First-principles data

DFT-PBE run on CoPdSe2 [R-3m], under biaxial strain of +1.2% in the (0001) plane finished: lattice constant a = 3.430 Å, lattice constant c = 22.28 Å, density = 7.091 g/cm³, mean distance to the nearest neighbour = 2.380 Å, shortest distance from Pd to its first shell of neighbours = 2.415 Å, longest distance from Pd to its first shell of neighbours = 2.415 Å
DFT-PBEsol run on RuNiSi4 [P4/mmm] finished: bulk modulus = 170 GPa
PET-OMAD-S (machine-learned potential) run on ordered Ge1.5Si1.5N4 [Imm2], +0.75% uniaxial strain parallel to [100] finished: energy relative to the unstrained cell = 0.779 meV/atom, uniaxial stress, positive in tension = 3.813 GPa
PBE0 run on InSc2N3 [Immm] finished: calculated smallest direct gap = 3.583 eV
DFT (LDA) run on MoSSe [P-6m2], under biaxial strain of +2% in the (0001) plane finished: energy relative to the unstrained cell = 10.97 meV/atom, mean in-plane stress, positive in tension = 4.973 GPa
DFT-PBEsol run on BaTiO3 [Amm2], +2% biaxial strain in the (001) plane finished: lattice constant a = 4.034 Å, lattice constant b = 5.768 Å, lattice constant c = 5.618 Å, density = 5.925 g/cm³, mean distance to the nearest neighbour = 2.072 Å, shortest distance from Ba to its first shell of neighbours = 2.730 Å; vs experiment: BaTiO3 (Amm2): a = 3.99, b = 5.669, c = 5.682 Å (diffraction, on the paper's own axes); unstrained BaTiO3 (P4mm): density = 5.9 g/cm³
DFT-PBEsol run on ordered CdS0.5Te0.5 [P3m1] finished: volume = 29.3 Å³/atom
MS2 run on zinc-blende ZnS, under biaxial strain of +1% in the (111) plane finished: volume = 19.8 Å³/atom; vs experiment: unstrained ZnS (F-43m): volume = 19.78 Å³/atom (diffraction)